Simulation summary

PdIn2 in I4/mcm | LDA | V/N 19.5 Å³ per atom
CsCl-type RuSi in Pm-3m | PBEsol | V/N 12.3 Å³ per atom
TaSi3CGe3 in Pmm2 | SCAN | V/N 18.9 Å³ per atom
Na4Be4AsP3 in I4mm, pressure: 9 GPa | r²SCAN+D4 | V/N 14.1 Å³ per atom
AuGaTe2 in P1, -1% biaxial strain in the (001) plane | rVV10 | V/N 30.2 Å³ per atom
TiCu5 in F-43m | PBEsol | V/N 12.3 Å³ per atom
Mg5S4Te in I-4m2, +2.25% (001) biaxial strain | LDA | V/N 24.2 Å³ per atom
Mn4Al4SiGe3 in I4mm | SevenNet-l3i5 (machine-learned potential) | V/N 14.7 Å³ per atom
InB2N3 in P3m1 | PBEsol | V/N 8.7 Å³ per atom
Nb3Rh in P4/mmm | PBEsol | V/N 16.4 Å³ per atom; vs experimental value: Nb3Rh (Pm-3n): volume = 16.73 Å³/atom (diffraction)
FePdAl2 in P4/mmm | LDA | V/N 12.4 Å³ per atom
BaZrS3 in C2/m | r²SCAN+SOC | V/N 26.2 Å³ per atom
BaCd2AgSi in I4mm | HSE06 | V/N 25.2 Å³ per atom
Al5GaSn in P4/mmm | r2SCAN | V/N 18.9 Å³ per atom
BeZn4Se4Te in Imm2 | r2SCAN | V/N 22.7 Å³ per atom
chalcopyrite ZnSnP2 in I-42d, -1% biaxial strain in the (001) plane | PBEsol | V/N 22.1 Å³ per atom